Simulation summary

Q: What does r2SCAN+U give for ScV2O6 [P21/m]?
A: The volume is 12 Å³/atom.

Task: estimate the HSE06 result for MgAl2O4 spinel [Fd-3m].
Answer: volume 9 Å³/atom
When MgAl2O4 (Fd-3m) is measured, the volume is 9.45 Å³/atom (diffraction).

Q: What does r²SCAN give for ordered Mg0.5Hg0.25Zn0.25S [I-4]?
A: The volume is 23 Å³/atom.

Task: estimate the r²SCAN result for CuPdAsSe2 [P21/c].
Answer: modulus of elasticity in shear 17 GPa and Young's modulus E 45 GPa

Q: What does r2SCAN0 give for Sr8RhZr7O24 [P-1]?
A: The E_f is -3.4 eV/atom.

Q: What does the study of doping limits (r2SCAN+rVV10, against HSE06's band edges) give for Ag2HgSnTe2S2 [C2]?
A: The depth of the n-type pinning level below the bottom of the conduction band is -0.09 eV, the p-type Fermi level limit above E_v is 0.20 eV and the max(n-type doping limit below CBM, p-type doping limit above VBM) is 0.20 eV.

Task: estimate the r²SCAN result for Ta4V9 [R-3m].
Answer: density ρ 10.10 g/cc, energy above the convex hull of competing phases 69 meV per atom, atomization energy per atom 5.74 eV/atom and DOS(E_F) 0.97 per eV per atom

Q: What does HSE06, as a correction to r2SCAN+rVV10 give for the (01-12) surface plane of Mg2GaCr3S8 [R-3m]?
A: The ionization potential from the HSE06 hybrid functional is 6.98 eV and the HSE06 electron affinity of the most stable surface is 4.60 eV.